With r2SCAN+rVV10, we obtain for L21 Au2ZrIn a density of 13.02 g/cm³, an energy above competing phases of 16 meV/atom, a cohesive energy of 4.59 eV/atom and a states at Fermi level of 0.30 per eV per atom.

With r²SCAN, we obtain for MoSe2: monolayer MoSe2 with 3 O and 1 H added, and 1 Se removed, structure 40e873 an energy from the start of -4.83 eV.

Calculations on Rh2AlSi (space group P4/mmm) with r²SCAN yield a magnetic moment of 0.00 μB/atom.

Calculations on Sb solute in Ag at T = 375 °C with PBEsol barriers and modes in the five-frequency model yield a log10 of the solute's D in cm²/s of -14.09.

With PBEsol, we obtain for Si: silicon with 3 B and 1 Ga added, and 3 Si removed, structure fc3de0 an energy from the start of -0.07 eV.

With r²SCAN, we obtain for RbTlO2 (rubidium thallium oxide) (space group R-3m, No. 166) a formation energy of -1.12 eV/atom.

With a Pourbaix diagram (r2SCAN, with tabulated energies of ions and oxides), we obtain for intermetallic ZrCu4Al8 (space group I4/mmm, No. 139) (pH: 7) a driving force to decompose in water at pH 7 and 1.23 V of 6.03 eV per atom, a share of its atoms other than O and H that dissolve or leave as gas at pH 7 and 1.23 V of 0.0 % and a volume of the solids with oxygen that it turns into at pH 7 and 1.23 V, over its own of 2.6.

Calculations on Sr2ThC6 (strontium thorium carbide) (space group C2/c, No. 15) with r2SCAN+rVV10 yield a formation energy of -0.21 eV/atom.